## InGa₄P₅ (Cm, No. 8)
PBEsol results
ΔHf: -0.35 eV atom⁻¹

## InGaAs2 (P3m1), Zn substituting for Ga, under -1.5% of biaxial strain in the (0001) plane, 1 in 9
rev-vdW-DF2 results
calculated HOMO-LUMO gap: 0.000 eV

## Cs₃HF₂ (Immm, No. 71)
PBEsol+D3(BJ) results
remark: doubtful: it includes the strain energy of another functional's geometry
ΔHf: -1.92 eV atom⁻¹

## HfTa₂C₃ (Immm, No. 71), Si_C (site 1 of 2), -1.5% (001) biaxial strain ({110} of the parent cubic lattice), 1 out of 15 replaced
LDA results
substitution energy E_sub: 4.06 eV

## (001) dicopper antimonide surface (P4/nmm, No. 129), 12.3 Å slab
PBE results
electron work function: 4.53 eV

## NbMoSe₄ (Pmmn, No. 59), isolated sheet, number of layers: 2
vdW-DF2 results
electronic density of states near the Fermi level (within about 0.2 eV): 0.655 states/eV per atom

## (100) Cu₂TlSe₂ surface (I4/mmm, No. 139), 5.7 Å slab
r2SCAN results
electronic density of states near the Fermi level (within about 0.2 eV): 0.532 states/eV per atom

## (111) diamond cubic elemental silicon surface (Fd3̄m, No. 227), H-terminated 6.3 Å slab
PW91 results
ionization potential: 5.00 eV

## cubic CsO4Cl (F-43m), (001) surface, 16.2 Å film
PBE results
calculated VBM–CBM gap: 5.25 eV

## RhAsI (P3m1, No. 156), isolated sheet, number of layers: 2
PBEsol results
electronic density of states near the Fermi level (within about 0.2 eV): 0.597 states/eV per atom

## (100) SiGe surface (C2/m, No. 12), H-terminated 12.8 Å slab
PBE0@PBE results
ionization potential: 5.21 eV

## (001) fcc platinum surface, 13.7 Å slab
EAM (force field) results
γ_surf: 1.65 J m⁻²
experimental value: Pt (Fm-3m): mean surface energy 2.28 J/m² (at the melting point)

## thortveitite-type indium digermanate
PBEsol results
ΔHf: -1.68 eV atom⁻¹

## (112̄0) hcp copper surface (P6₃/mmc, No. 194), 6.4 Å slab
PBE results
electron work function: 4.45 eV
experimental value: Cu (Fm-3m): work function 4.4 eV (solid, thermionic emission)

## SrPd₅ (P6/mmm, No. 191), La_Sr, x_La = 16.7%
r2SCAN results
electronic density of states near the Fermi level (within about 0.4 eV): 0.788 states/eV per atom

## (101̄0) α-gallium mononitride surface, 11.2 Å slab
PW91 results
EA: 4.31 eV
experimental value: electron affinity 4.06 eV ((10-10) face, scanning tunnelling spectroscopy in vacuum)

## WNi (P4/mmm)
LDA results
electronic density of states near the Fermi level (within about 0.2 eV): 0.918 states/eV per atom

## ditantalum pentoxide, film with its surfaces parallel to the (010) planes, slab thickness of about 13 Å
HSE03 results
EA: 4.49 eV

## Ge₃C (P3m1, No. 156), neutral Hᵢ, supercell size: 36 atoms
PBE results
maximum change in position of a host atom: 0.629 Å

## Ti2CoCu (P21/m), (010) surface, 9.0 Å film
LDA results
γ_surf: 2.43 J m⁻²

## (100) Hf₃Ge₂ surface (P4/mbm, No. 127), 10.7 Å slab
PBEsol results
electron work function: 3.95 eV

## V3Co (Pm-3n), Mn substituting for Co, 1 in 8
PET-OMat-S (machine-learned potential) results
substitution energy E_sub: 0.05 eV

## Ge₃₁P (I4̄3m, No. 217)
AM05 results
electronic density of states near the Fermi level (within about 0.4 eV): 0.194 states/eV per atom

## beta-Si3N4 (P63/m), neutral N interstitial, 28-atom cell, Si-rich
MACE-MPA-0 (machine-learned potential) results
defect formation energy: 6.92 eV